With PBEsol, we obtain for cubic potassium tetrathioantimonate (K$_{3}$SbS$_{4}$) (space group I$\bar{4}$3m, no. 217) a computed bandgap energy of 2.15 eV.
With PBE0@PBE, we obtain for the (100) surface of K2S3 (space group Cmc21) (14.7 Å film) a computed bandgap energy of 3.09 eV.
Calculations on the orthorhombic MoW$_{3}$(010) surface (space group Cmmm, no. 65) (8.9 Å thick film) with r2SCAN yield a computed bandgap energy of 0.00 eV.
Calculations on triclinic Pb$_{3}$S$_{2}$Se$_{2}$Sn$_{5}$Te$_{4}$ (space group P1, no. 1) with HSEsol (remark: doubtful: the gap is so narrow that the bands may be crossed or inverted) yield a computed bandgap energy of 0.02 eV.
With HSE06@PBE, we obtain for Ga3AlP2As2 (space group Cm) a computed bandgap energy of 1.82 eV.
With r2SCAN, we obtain for BN (space group P-6m2) a computed bandgap energy of 4.89 eV. As measured, it has an optical gap of 6.04 eV (deep-UV cryogenic micro-photoluminescence of the exciton).
Calculations on a freestanding sheet of monoclinic MoS$_{2}$Se$_{2}$W (space group Cm, no. 8) (N = 2 layers) with HSE06@PBE yield a computed bandgap energy of 1.79 eV. In experiments on MoS2Se2W (alloy, P63/mmc), the optical gap is 1.74 eV (nanostructure, UV-Vis absorbance).
Calculations on the (010) surface of In3GaP4 (space group Cm) (8.2 Å film) with PBEsol yield a computed bandgap energy of 1.25 eV. As measured, In0.75Ga0.25P (P63mc) has a band gap of 1.6 eV (nanostructure, 10 K, photoluminescence assigned to band-to-band emission).
Calculations on the trigonal In$_{2}$NP(11$\bar{2}$0) surface (space group P3m1, no. 156) (7.8 Å thick film) with r2SCAN yield a computed bandgap energy of 0.85 eV.
With RPBE, we obtain for the B2 cobalt monoaluminide(110) surface (22.2 Å thick film) a computed bandgap energy of 0.00 eV. As measured, bulk CoAl (Pm-3m) has a band gap of 0 eV (metallic, no gap).
Calculations on cubic perovskite strontium zirconium trioxide with PBEsol yield a computed bandgap energy of 3.32 eV.
Calculations on a thin (100)-oriented layer of C$_{2}$N$_{3}$Rb (~9 Å thick, outermost N replaced by P) with PBE0@PBE yield a computed bandgap energy of 4.53 eV.
Calculations on orthorhombic BIn$_{2}$Sb$_{3}$ (space group Imm2, no. 44) with PBEsol yield a computed bandgap energy of 0.00 eV.
Calculations on tetragonal boron thiophosphate (BPS$_{4}$) (space group I$\bar{4}$, no. 82) with PBEsol yield a computed bandgap energy of 2.22 eV. Experimentally, BPS4 (alloy, Ibam) has a band gap of 3.3 eV (UV-vis-NIR spectroscopy).
Calculations on Ba3NBi (space group Pm-3m) with HSE06 yield a computed bandgap energy of 0.34 eV.
With PBEsol, we obtain for the NaCl-type yttrium monoantimonide(110) surface (8.7 Å thick film) a computed bandgap energy of 0.00 eV.
Calculations on orthorhombic caesium monofluorophosphate (Cs$_{2}$PO$_{3}$F) (space group Pnma, no. 62) with HSE06@PBE yield a computed bandgap energy of 6.36 eV.
With LDA, we obtain for the (010) surface of Ge5SSeTe3 (space group Cm) (4.1 Å film) a computed bandgap energy of 0.92 eV.
With PBEsol0, we obtain for tetragonal As$_{3}$Ca$_{2}$Cs$_{5}$ (space group I4/mmm, no. 139) a computed bandgap energy of 1.20 eV.
Calculations on rhombohedral CGe$_{2}$Si (space group R3m, no. 160) with PBE+D3(BJ) yield a computed bandgap energy of 0.00 eV.
Calculations on rhombohedral LiNaNbO$_{6}$Ta (space group R3, no. 146) with rSCAN yield a computed bandgap energy of 3.64 eV.
With LDA, we obtain for a thin (001)-oriented layer of metallic silver (Ag) (~8 Å thick, outermost Ag replaced by Pt) a computed bandgap energy of 0.00 eV.
With HSE06@PBE, we obtain for monoclinic CdMgO$_{4}$Zn$_{2}$ (space group Pm, no. 6) a computed bandgap energy of 2.44 eV.
With HSE06, we obtain for rhombohedral ClCuFH (space group R3m, no. 160) a computed bandgap energy of 2.94 eV.